Compound  Space group  Case  experiment  Theory  Theoretical E_gap [eV]
HfTa4B4C  Immm, orthorhombic  -  -  DFT (PBE)  0.00
Ti2Au3Sn3  Imm2  -  -  r2SCAN meta-GGA  0.00
KGaSn2S6  P1, triclinic  -  -  HSE06 hybrid DFT  3.03
SrOsO4(OH)2  P1, triclinic  start: HSE06  -  GW (G0W0@HSE06)  4.23
Ni5Mn7F24  P312, trigonal  -  -  r2SCAN+U  3.44
thallium indium diselenide  I-4m2, tetragonal  -  TlInSe2 (I4/mcm): band gap = 1.22 eV (single crystal, 300 K, indirect)  HSEsol  1.47
Sc2PdTe  Fm-3m  -  -  DFT (PBE)  0.00
KRhF4  Cmcm  -  -  HSE06 hybrid DFT  2.15
Li3AuO2  Ibam, orthorhombic  -  -  HSE06 hybrid DFT  1.97
LiMn2F6  C2  -  -  r2SCAN+U  1.29
C3H3S2I  P-1, triclinic  -  -  HSE06+D3  2.18
silver antimony selenide  P-3m1, trigonal  -  AgSbSe2 (Fm-3m): band gap = 0.58 eV (298 K)  HSEsol  0.30
Li2Ba2ZnAs4  Ibam, orthorhombic  -  -  HSE06 hybrid DFT  0.54
Ir3Te2I5  P-1, triclinic  -  -  r2SCAN+rVV10  0.90
Li2AgF6  C2/m, monoclinic  -  -  HSE06 hybrid DFT  2.14
ZnIn2S4  I-4  -  ZnIn2S4 (phase not stated): band gap = 2.29 eV  HSE06 hybrid DFT  2.66
LiCu3Cl4  C2  -  -  r2SCAN meta-GGA  2.08
K4Cr5O10  R-3m, rhombohedral  -  -  HSE06 hybrid DFT  0.00
La2PdPtBi2  R3m  -  -  HSE06 with spin-orbit coupling  0.00
TlLuMg3S5  R3m, rhombohedral  -  -  HSE06 with spin-orbit coupling  2.37
Cs2LiGdI6  Fm-3m, cubic  -  -  DFT (PBE)  1.36
RbLiLu2O4  Amm2, orthorhombic  -  -  r2SCANh  4.84
ordered Cd0.5Zn0.5Te  P-4m2, tetragonal  -  -  HSEsol  1.75
La3Al  Fm-3m, cubic  -  La3Al (P63/mmc): band gap = 0 eV (a metal, no gap)  DFT (PBE)  0.00
Rb2CaBr4  I4/mmm, tetragonal  -  -  HSE06 hybrid DFT  5.33
scheelite lutetium niobate  I41/a, tetragonal  -  -  HSE06 hybrid DFT  5.35
SrCuScS3  Cmcm, orthorhombic  -  band gap = 2.24 eV (powder, diffuse reflectance)  DD-r2SCANH with spin-orbit coupling  2.06
lead sulfate  I41/a, tetragonal  -  -  HSE06 hybrid DFT  5.49
IrPSe  Pca21, orthorhombic  -  -  DFT (PBE)  1.29
Cu3SnI6  P312, trigonal  -  -  HSE06 hybrid DFT  0.13
KSc(SO4)2  P-3m1, trigonal  -  -  PBE0  6.97
strontium gadolinium tantalate  P21/c, monoclinic  -  -  HSE06 hybrid DFT  5.29